r2SCAN+U predicts that ZrTiVO6 in Ama2 has a theoretical density of 4.78 g/cm^3 and an energy relative to competing phases of 89 meV atom⁻¹.
r2SCAN+rVV10 predicts that orthorhombic germanium carbide in Pmma, orthorhombic has a theoretical density of 4.20 g/cm^3, an energy relative to competing phases of 59 meV atom⁻¹, a cohesive energy (E$_{coh}$) of 5.83 eV per atom and a total density of states (TDOS) at E$_F$ of 0.01 per eV per atom.
AMSET (on r2SCAN's bands) predicts that rhombohedral Ga$_7$Al$_4$As$_{11}$ in R3m, rhombohedral has an electron mobility (μ$_e$) of the cell's absorber of 3811.8 cm²/(V s) and a hole mobility (μ$_h$) of the cell's absorber of 225.0 cm²/(V s).
r2SCAN+U gives Cu2NiWO5 in P-1 a ΔH$_f$ of -1.4 eV per atom.
r2SCAN+U gives monoclinic In$_2$MoO$_5$ in C2/c, monoclinic a net magnetic moment μ of 0.1 μB/atom.
r2SCAN gives YInW2N6 in R3 a net magnetic moment μ of 0.0 μB/atom.
r2SCAN+rVV10 gives tetragonal Cd$_2$TeSe in P$\bar{4}$m2, tetragonal a bulk modulus B of 48 GPa.
r2SCAN+rVV10 predicts that rhombohedral MgSiO$_2$(TeO$_3$) in R$\bar{3}$, rhombohedral has a theoretical bandgap energy of 3.1 eV.
r2SCAN predicts that Tm3Fe4Ge4 in Immm has a theoretical density of 9.02 g/cm^3, an energy relative to competing phases of 26 meV atom⁻¹ and a total density of states (TDOS) at E$_F$ of 0.55 per eV per atom.
r2SCAN+rVV10 predicts that Bi4O2(SO4)S3 in Cm has a net magnetic moment μ of 0.0 μB/atom.
r2SCAN+rVV10 predicts that monoclinic PtTi$_2$Te$_4$ in C2/m, monoclinic has a volume per atom of 27 Å3/atom.
r2SCAN predicts that rutile iron dioxide has a volume per atom of 9 Å3/atom. In experiments on FeO2 (P1), the volume is 14.21 Å³/atom (diffraction).